SiAs<sub>2</sub>Te<sub>4</sub> (space group P4<sub>2</sub>/m) by r2SCAN+rVV10 => formation energy from the elements -0.01 eV atom⁻¹
Ge<sub>31</sub>NbTe<sub>8</sub>Se<sub>24</sub> (space group R3m) by r2SCAN+rVV10 => calculated density 5.61 g/cm³, signed distance to the hull of all other phases (positive above) 98 meV per atom, cohesive energy per atom 3.53 eV atom⁻¹, electronic DOS g(E<sub>F</sub>) 0.00 per eV per atom
Sc<sub>7</sub>Co<sub>8</sub>Sn<sub>7</sub> (space group R3) by r²SCAN => volume per atom 19.0 Å³ per atom
VFe<sub>3</sub>B<sub>4</sub> (space group P-4m2) by r²SCAN => B<sub>0</sub> 239 GPa
PrMg<sub>35</sub>B<sub>72</sub> (space group P6/mmm) by r²SCAN (remark: 4f moments left out) => magnetic moment 0.00 μB per atom
LaTa<sub>2</sub>Ru<sub>3</sub> (space group I4/mmm) by r²SCAN => volume per atom 18.0 Å³ per atom
Sr<sub>2</sub>BiInO<sub>6</sub> (space group P2<sub>1</sub>/c) by r2SCAN+rVV10 => volume per atom 14.1 Å³ per atom
Y<sub>7</sub>CdF<sub>23</sub> (space group Pm) by r²SCAN => formation energy from the elements -4.25 eV atom⁻¹
LuBiMg<sub>2</sub>O<sub>6</sub> (space group P-1) by HSE06 => computed direct band gap 3.28 eV
Ti<sub>6</sub>Al<sub>2</sub>N (space group I4/mmm), (1 1 0) face by r²SCAN => γ<sub>surf</sub> 1.92 J m-2
Mg<sub>31</sub>SnTe<sub>24</sub>S<sub>8</sub> (space group Cm) by HSEsol => computed electronic band gap 1.90 eV
SnSb<sub>32</sub>O<sub>47</sub> (space group P1) by r2SCANh => volume per atom 18.0 Å³ per atom
PbLaBi<sub>4</sub>OSe<sub>8</sub> (space group Cm) by r2SCAN+rVV10 => magnetic moment 0.00 μB per atom
Hf<sub>2</sub>SbAs (space group Amm2) by r²SCAN (remark: the magnetic order is undecided) => magnetic moment 0.03 μB per atom
LuSeCl (space group Pmmn) by r2SCAN+D4 => calculated density 5.84 g/cm³, signed distance to the hull of all other phases (positive above) 8 meV per atom
La<sub>2</sub>CoHfO<sub>6</sub> (space group P2<sub>1</sub>/c) by r2SCAN+U => η<sub>OER</sub> 0.37 V, ΔG_O* − ΔG_OH* 1.52 eV, ΔG_OH* 0.21 eV, absolute deviation of the OH* → O* reaction free energy from 1.6 eV 0.08 eV
Cu3VO4 (space group I-42m) by r2SCAN+U => volume per atom 11.5 Å³ per atom
Ag2Zr(SeO3)2F2 (space group Cmce) by HSE06 => volume per atom 14.6 Å³ per atom [observed: volume 13.97 Å³/atom (293 K, diffraction)]
PdAuTl<sub>3</sub> (space group P3m1) by r2SCAN+rVV10 => formation energy from the elements -0.04 eV atom⁻¹
Ni<sub>3</sub>IrO<sub>4</sub> (space group Pm-3m) by r²SCAN => calculated density 9.20 g/cm³, signed distance to the hull of all other phases (positive above) 438 meV per atom, cohesive energy per atom 4.67 eV atom⁻¹, electronic DOS g(E<sub>F</sub>) 0.37 per eV per atom
2H-molybdenum ditelluride by r2SCAN+D4 => formation energy from the elements -0.31 eV atom⁻¹ [observed: MoTe2 (P21/m): formation enthalpy -84 kJ/mol (powder, 298.15 K, quoted from O'Hare and Hope)]
Cu3P (space group P63/mmc), (11-22) surface by r2SCAN+rVV10 => γ<sub>surf</sub> 0.81 J m-2
Cu<sub>3</sub>Ge<sub>2</sub>Nb<sub>2</sub>O<sub>12</sub> (space group Pn-3) by r2SCAN+U, quasi-harmonic to first order => r2SCAN+U mean linear CTE at 300 K 5.4 ppm/K, r2SCAN+U mean CLTE, 300 K to 1000 K 6.9 ppm/K, thermodynamic Grüneisen parameter at 300 K from r2SCAN with a Hubbard U correction 1.26, r2SCAN+U thermal pressure coefficient at 300 K 3.74 MPa/K
HfGe<sub>2</sub>O<sub>6</sub> (space group P-31m) by G0W0 from r2SCAN (with r2SCAN's spin-orbit coupling added) => computed direct bandgap E<sub>g</sub>,dir (G0W0 with SOC) 6.71 eV, computed E<sub>g</sub>,dir − E<sub>g</sub> (G0W0+SOC) 0.26 eV
SnGe<sub>25</sub>Si<sub>14</sub> (space group P-4), (3 1 0) face by r²SCAN (remark: may be polar) => γ<sub>surf</sub> 1.33 J m-2
CsCaGeTe<sub>3</sub> (space group P-31m) by HSE06 => computed electronic band gap 2.31 eV
CsNb<sub>3</sub>SnSb<sub>4</sub> (space group P6/mmm) by r2SCAN+rVV10 => calculated density 6.36 g/cm³, cohesive energy per atom 4.35 eV atom⁻¹, electronic DOS g(E<sub>F</sub>) 0.26 per eV per atom
Ti<sub>5</sub>B<sub>6</sub> (space group Cmmm), Cu as a dilute alloying solute by r²SCAN => dissolution energy of copper 1.85 eV, solution energy of Cu at the solubility limit 1.95 eV, Cu solute misfit volume ΔV 8.8 Å3, solution enthalpy difference (at saturation minus from the element) 0.10 eV
AlTaO<sub>4</sub> (aluminium tantalate) (space group P-42<sub>1</sub>m), (1 1 0) face by r²SCAN => r2SCAN molecular adsorption energy of CH<sub>4</sub> -0.36 eV
Nb<sub>10</sub>ZnAl<sub>4</sub> (space group P4<sub>2</sub>/mnm), (0 0 1) face by r²SCAN => work function Φ 4.00 eV
Mn4MoN5 (space group R3m) by r²SCAN => maximum local moment m<sub>max</sub> 3.63 μB, net magnetization 0.00 T, absolute value of the spin polarization at E<sub>F</sub> 0.00 %, min(E<sub>non</sub>-FM) − E<sub>FM</sub> -145 meV per magnetic atom
Y<sub>2</sub>PdSn<sub>6</sub> (space group Cmmm) by r²SCAN => volume per atom 25.0 Å³ per atom